DFT results

crystal  symmetry  system  functional  remark  result  observed
BiSb$_3$Se$_6$  -  neutral antisite Bi on the Sb sublattice (site 1 of 3) in a sheet, 20-atom cell, from the pure elements  DFT (r2SCAN)  doubtful: it includes the strain energy of another functional's geometry  defect formation energy -0.4 eV  -
Ga$_7$FeSe$_8$  Cm, monoclinic  far pair  DFT-PBEsol  doubtful: the moment doesn't fit the electron count, so bands are partly filled on this k-mesh  net spin moment of the cell 7.539 μB; largest spin moment on one atom 2.952 μB  -
Pb$_4$SnSeTe$_4$(100)  Imm2, orthorhombic  9.1 Å film  revPBE  -  electron affinity 3.5 eV  -
TiO  P$\bar{6}$m2, hexagonal  -  DFT-PBEsol  -  volume 9 Å³ per atom  TiO (Fm-3m): volume = 9.11 Å³/atom (diffraction)
SnSi$_2$Ge$_3$(010)  Imm2, orthorhombic  12.0 Å film, hydrogen-capped  DFT (LDA)  -  electron affinity 3.8 eV  -
MgAl  R$\bar{3}$m, rhombohedral  -  DFT-PBE  -  volume 19 Å³ per atom  -
ZnTe  P6$_3$mc, hexagonal  neutral vacancy on the Te sublattice (site 1 of 3), 36-atom cell, Te-rich  vdW-DF-C09  doubtful: it includes the strain energy of another functional's geometry  defect formation energy 3.0 eV  -
cubic CdS  F$\bar{4}$3m, cubic  -  PET-OMAD-S+D3(BJ) (machine-learned potential)  -  volume 24 Å³ per atom  volume = 24.81 Å³/atom (diffraction)